r²SCAN+rVV10 gives alpha-stannous selenide (under uniaxial strain of +1.6% in the [100] direction) (remark: without LO-TO splitting) a highest phonon wavenumber at q = 0 (without LO–TO splitting) of 192 cm⁻¹.

r2SCAN meta-GGA gives PbGe₂S₂Se (Cmc2₁, orthorhombic) (cell parameters taken from PbSn₂S₂Se) (remark: without LO-TO splitting) a highest phonon wavenumber at q = 0 (without LO–TO splitting) of 315 cm⁻¹.

PET-OMat-S (machine-learned potential) gives PtTa (Pmma, orthorhombic) (remark: without LO-TO splitting) a highest phonon wavenumber at q = 0 (without LO–TO splitting) of 161 cm⁻¹.

r2SCAN meta-GGA predicts that Ag₈CuCo (Cmmm, orthorhombic) (cell parameters taken from CoCuPt₈) (remark: without LO-TO splitting) has a highest phonon wavenumber at q = 0 (without LO–TO splitting) of 247 cm⁻¹.

rev-vdW-DF2 gives AuIn2SbTe2 (I-4m2) (on the lattice of AgIn2SbTe2) (remark: without LO-TO splitting) a highest phonon wavenumber at q = 0 (without LO–TO splitting) of 166 cm⁻¹.

PET-MAD-S 1.6 (machine-learned potential) predicts that ordered Sn₀.₁Ge₀.₃Si₀.₆ (I4̄m2, tetragonal) (under uniaxial strain of -3% in the [110] direction) (remark: without LO-TO splitting) has a highest phonon wavenumber at q = 0 (without LO–TO splitting) of 481 cm⁻¹.

r2SCAN meta-GGA gives Y₂AsO₂ (I4/mmm, tetragonal) (remark: without LO-TO splitting) a highest phonon wavenumber at q = 0 (without LO–TO splitting) of 570 cm⁻¹.

HSE06 hybrid DFT gives Heusler AlCo₂Ta (-2.25% biaxial (001) strain at constant perpendicular cell length) (remark: without LO-TO splitting) a highest phonon wavenumber at q = 0 (without LO–TO splitting) of 348 cm⁻¹.

r2SCAN meta-GGA gives ordered CdSnS₁.₅Se₀.₅ (Cm, monoclinic) (remark: without LO-TO splitting) a highest phonon wavenumber at q = 0 (without LO–TO splitting) of 229 cm⁻¹.

PET-MAD-S 1.6+D3(BJ) (machine-learned potential) gives Al₂MgTe₄ (R3̄m, rhombohedral) (remark: without LO-TO splitting) a highest phonon wavenumber at q = 0 (without LO–TO splitting) of 409 cm⁻¹.

rVV10 gives GaPSe₄ (P4̄2c, tetragonal) (at p = 0.5 GPa) (remark: without LO-TO splitting) a highest phonon wavenumber at q = 0 (without LO–TO splitting) of 407 cm⁻¹.

r2SCAN meta-GGA gives Rb2InAsI6 (R3) (at 1 GPa) (remark: without LO-TO splitting) a highest phonon wavenumber at q = 0 (without LO–TO splitting) of 125 cm⁻¹.

GFN1-xTB (tight binding) gives ordered Ge₀.₆Si₀.₄ (R3̄m, rhombohedral) (remark: without LO-TO splitting) a highest phonon wavenumber at q = 0 (without LO–TO splitting) of 383 cm⁻¹.

r²SCAN+D3(BJ) predicts that ZrS2 (R-3m) (remark: without LO-TO splitting) has a highest phonon wavenumber at q = 0 (without LO–TO splitting) of 327 cm⁻¹. Experiment gives ZrS2 (P-3m1) a highest zone-centre phonon of 335 cm⁻¹ (Raman at room temperature).

GFN1-xTB (tight binding) predicts that dhcp palladium (P6₃/mmc, hexagonal) (under uniaxial strain of -1.6% in the [112̄0] direction) (remark: without LO-TO splitting) has a highest phonon wavenumber at q = 0 (without LO–TO splitting) of 189 cm⁻¹.

DFT-LDA predicts that AlBiO₂S (P4mm, tetragonal) (remark: without LO-TO splitting) has a highest phonon wavenumber at q = 0 (without LO–TO splitting) of 583 cm⁻¹.

r2SCAN meta-GGA predicts that Sc₃S (Cmcm, orthorhombic) (remark: without LO-TO splitting) has a highest phonon wavenumber at q = 0 (without LO–TO splitting) of 286 cm⁻¹.

DFT (PBEsol) predicts that D022 vanadium trialuminide (+1% biaxial (110) strain at constant perpendicular cell length) (remark: without LO-TO splitting) has a highest phonon wavenumber at q = 0 (without LO–TO splitting) of 391 cm⁻¹.

PET-OMat-S (machine-learned potential) predicts that Al₃MoY₂ (R3̄m, rhombohedral) (remark: without LO-TO splitting) has a highest phonon wavenumber at q = 0 (without LO–TO splitting) of 351 cm⁻¹.

r2SCAN meta-GGA gives Ba2SrCaSe4 (P2/m) (remark: without LO-TO splitting) a highest phonon wavenumber at q = 0 (without LO–TO splitting) of 184 cm⁻¹.

HSE06+D3 predicts that γ-GaSe (R3m) (+1% uniaxial strain along [1-100]) (remark: without LO-TO splitting) has a highest phonon wavenumber at q = 0 (without LO–TO splitting) of 310 cm⁻¹. Experimentally, unstrained GaSe (γ, R3m) has a highest zone-centre phonon of 307.4 cm⁻¹ (single crystal, 298 K, A1 mode, Raman scattering).

N12 gives MgCaRb₂As₂ (P4̄m2, tetragonal) (remark: without LO-TO splitting) a highest phonon wavenumber at q = 0 (without LO–TO splitting) of 239 cm⁻¹.

DFT (PBEsol) gives SnPbSSe (R3̄m, rhombohedral) (-3% biaxial (0001) strain at constant perpendicular cell length) (remark: without LO-TO splitting) a highest phonon wavenumber at q = 0 (without LO–TO splitting) of 241 cm⁻¹.

r2SCAN meta-GGA gives Ag₂CuC₃N₃S₃ (Cm, monoclinic) (+3.6% (001) biaxial strain) (remark: without LO-TO splitting) a highest phonon wavenumber at q = 0 (without LO–TO splitting) of 2201 cm⁻¹.